First-principles data

Compound	Symmetry	System	Theory	Remark	Result	experiment
CaSO4	F-43m, no. 216	-	PBEsol+U	-	calculated energy band gap 5.2 eV	-
Ti11VO24	Pmm2	-	r2SCAN	doubtful: it includes the strain energy of another functional's geometry	formation enthalpy -3.2 eV/atom	-
Bi6SrBa	P4/mmm, no. 123	uniaxial [100] strain of -3%	PBEsol	-	calculated energy band gap 0.0 eV	-
FeNiB2	Pmc21	-	PBEsol	doubtful	electronic DOS in a window of about ±0.2 eV centered on the Fermi energy 0.275 states/eV per atom	-
Bi2Te3	-	2D sheet	LDA	-	electron affinity χ 4.6 eV	-
hexagonal Lu2O3	-	+0.75% (0001) biaxial strain	PBE+D3	-	V/N 13 Å³/atom	unstrained Lu2O3 (I213): volume 14.02 Å³/atom (diffraction)
AuAl	R-3m, no. 166	-	LDA	-	softest optical mode frequency at q = 0 (negative if unstable) 161.5 cm⁻¹	-
Nb2Ta3C5	C2/m, no. 12	-	PET-OMAD-S (machine-learned potential)	-	bulk modulus K 295 GPa	-